Calculated properties

With HSE06, we obtain for Li₂Na₂TlRb₃Te₄ (Fmm2, orthorhombic) a cell volume per atom of 34.3 A^3/atom.

With MACE-MPA-0 (machine-learned potential), we obtain for Cu₄AuLa (F4̄3m, cubic) a cell volume per atom of 16.3 A^3/atom.

Calculations on KVCl6 (F-43m) (-1% uniaxial strain along [111]) with PBEsol yield a cell volume per atom of 27.3 A^3/atom.

Measurements on unstrained HgAgSI (Pmma) find a volume of 29.06 Å³/atom (diffraction). With PBEsol, we obtain for HgAgSI (Pmma, orthorhombic) (+1.6% equibiaxial strain in (001)) (remark: doubtful: it relaxed to a cell whose proportions differ from the given one's by over 8%) a cell volume per atom of 28.5 A^3/atom.

Calculations on h-W₂N₃ (under an applied pressure of 6 GPa) with rVV10 yield a cell volume per atom of 11.0 A^3/atom.

With MACE-MPA-0 (machine-learned potential), we obtain for AgLi₂AsSeS₃ (Cm, monoclinic) (+1.2% equibiaxial strain in (100)) a cell volume per atom of 22.8 A^3/atom.

Calculations on Mn2Fe5Co (P3m1) with SevenNet-l3i5 (machine-learned potential) yield a cell volume per atom of 10.9 A^3/atom.

With GFN1-xTB (tight binding), we obtain for Mo₃ZrS₈ (Imm2, orthorhombic) (+2% equibiaxial strain in (010)) (remark: doubtful: it relaxed to a cell whose proportions differ from the given one's by over 8%) a cell volume per atom of 19.3 A^3/atom.

Calculations on BaAl2TiO6 (R-3) with vdW-DF2 yield a cell volume per atom of 14.5 A^3/atom.

Calculations on NbHfSrNaO₆ (F4̄3m, cubic) with PBEsol yield a cell volume per atom of 13.1 A^3/atom.

Calculations on Pb₃Al₂La₂Ge (P3m1, trigonal) with PET-OMAD-S (machine-learned potential) yield a cell volume per atom of 27.6 A^3/atom.

With HSE06, we obtain for TiRb₂BrCl₅ (I4mm, tetragonal) (uniaxially strained by +1.5% along [110]) a cell volume per atom of 30.0 A^3/atom.